C6H7N3O (C2/c): theory against experiment

Volume. In the lab it is 9.77 Å³/atom (292 K, diffraction), 9.13 Å³/atom (293 K, diffraction) and 9.54 Å³/atom (293 K, diffraction). Calculations give 8.64 Å³/atom with r²SCAN+rVV10.